First-principles data

compound	space group	case	functional	remark	result	expt.
Ti2HfSiO8	No. 6	-	rSCAN	-	directional harmonic mean hole mass ⟨1/mh*⟩⁻¹ 1.875 m₀	-
Ti3NbO8	No. 21	-	SevenNet-0 (machine-learned potential)	without LO-TO splitting	highest-frequency Γ mode without LO–TO splitting 664 cm^-1	-
ordered CdSe0.5Te0.5	No. 156	-	HSE06@PBE	-	calculated smallest direct gap 0.855 eV	-
TiSnSr2O6	No. 123	input structure in space group P4mm	SevenNet-l3i5 (machine-learned potential)	-	cell volume per atom 13.1 A^3/atom	-
AgAuF4	I4/mcm	+1% biaxial strain in the (001) plane	vdW-DF-cx	-	cell volume per atom 14.9 A^3/atom	unstrained AgAuF4 (I4/mcm): volume = 15.12 Å³/atom (diffraction)
ordered In0.25Sc0.5Al0.25N	No. 156	-	GGA-PBE	-	conduction-band effective mass 0.29 m₀	-
PtS2	No. 164	-	PBE+D3(BJ)	-	bulk modulus B 63 GPa	-
Ga3Al2As4Bi	No. 160	-	r2SCAN+D4	-	cell volume per atom 24.2 A^3/atom	-
NbAlO4	No. 65	ε_biax = +2.4% in the (010) plane, all other strains zero	GGA-PBE	without LO-TO splitting	highest-frequency Γ mode without LO–TO splitting 742 cm^-1	-
Al3PAsSb	No. 8	+4.5% (001) biaxial strain	GGA-PBE	-	calculated bandgap 0.88 eV	-
Al5Ga2As7	No. 5	-3% (100) biaxial strain	GGA-PBEsol	-	lattice parameter a 13.03 Å; b-axis lattice constant 5.510 Å; unit-cell edge length c 8.724 Å; ρ 4.268 g/cm^3; mean distance to the closest neighbouring atom 2.427 Å; smallest first-neighbour distance of gallium 2.432 Å	-
MnCu3	No. 47	+3% (001) biaxial strain	PET-OMat-S (machine-learned potential)	doubtful: it relaxed to a cell whose proportions differ from the given one's by over 8%	total energy per atom referenced to zero strain 11.08 meV atom⁻¹; average in-plane stress (tensile positive) 4.780 GPa	-
ordered Sn0.2Si0.8C	No. 44	-	GGA-PBEsol	-	ΔHf -0.01 eV/atom	-
Mg4STe3	P-4m2	-	GGA-PBE	-	ΔHf -0.98 eV/atom	-
SnZrBa2O6	No. 123	+1% [100] uniaxial strain, lateral dimensions fixed	rSCAN	-	conduction-band effective mass 0.32 m₀	-
ordered W0.75Mo0.25S2	No. 25	-3.6% (010) biaxial strain	GFN1-xTB (tight binding)	-	cell volume per atom 16.1 A^3/atom	-
As2AlB3N6	No. 156	at 8 GPa	GFN1-xTB (tight binding)	-	cell volume per atom 9.5 A^3/atom	-
ordered Zr0.5Ti0.5S2	No. 164	+3.6% shear deformation between [0001] and [1-100]	MACE-MPA-0+D3(BJ) (machine-learned potential)	-	lowest optical-branch frequency at the BZ center (negative for an imaginary mode) 26.63 cm^-1	-
Cr3B4	Immm	-1% biaxial strain in the (001) plane	GGA-PBE	-	cell volume per atom 7.9 A^3/atom	unstrained Cr3B4 (Immm): volume = 8.20 Å³/atom (diffraction)
double perovskite NbYBa2O6	-	+0.5% (111) biaxial strain	RPBE	-	total energy per atom referenced to zero strain 0.416 meV atom⁻¹; average in-plane stress (tensile positive) 1.078 GPa	-
ordered SnS0.5Se1.5	No. 10	-	PBE+D3(BJ)	-	directional harmonic mean hole mass ⟨1/mh*⟩⁻¹ 0.671 m₀	-
trigonal Ge2Sb2Te5	-	+1% [11-20] uniaxial strain	DFT-LDA	-	calculated smallest direct gap 0.246 eV	unstrained Ge2Sb2Te5 (hexagonal, P-3m1): optical gap = 0.5 eV
hexagonal perovskite NiRbCl3	-	-1% [0001] uniaxial strain	PET-OMat-S+D3(BJ) (machine-learned potential)	-	total energy per atom referenced to zero strain 0.401 meV atom⁻¹; uniaxial stress σ (positive in tension) -0.540 GPa	-
Fe2Mn	No. 12	-2.25% [100] uniaxial strain	GGA-PBEsol	doubtful	longest Mn–neighbour distance in the first coordination sphere 2.449 Å; strain averaged over the two transverse directions 0.416 %	-
Co4CdCaO8	No. 216	ε_biax = +2% in the (001) plane, all other strains zero	GGA-PBE	-	total energy per atom referenced to zero strain 8.762 meV atom⁻¹; average in-plane stress (tensile positive) 6.845 GPa	-
graphite (C)	No. 194	+1% (0001) biaxial strain	GFN1-xTB (tight binding)	-	cell volume per atom 8.7 A^3/atom	unstrained C (P63/mmc): volume = 8.82 Å³/atom (diffraction)
BiSbI6	-	sheet, -2% uniaxial strain along a shortest lattice vector	GGA-PBE	-	electron affinity (EA) 4.00 eV	-
ordered MoTe1.5S0.5	-	two-dimensional (2D) nanosheet	DFT-LDA	doubtful	electron affinity (EA) 3.82 eV	-
LiCdH2	P4/mmm	at 2.5 GPa	DFT-LDA	-	cell volume per atom 10.5 A^3/atom	-
CaPb2AsBi	P3m1	-	revPBE	-	density of electronic states g(E) within roughly 0.2 eV on either side of the Fermi level 0.324 states/eV per atom	-
Bi2Ag4Sr	No. 166	-	SevenNet-l3i5 (machine-learned potential)	-	lowest optical-branch frequency at the BZ center (negative for an imaginary mode) 15.11 cm^-1	-
Zr2HfSe6	I4/mmm	at 6 GPa	r²SCAN	-	density of electronic states g(E) within roughly 0.2 eV on either side of the Fermi level 0.268 states/eV per atom	-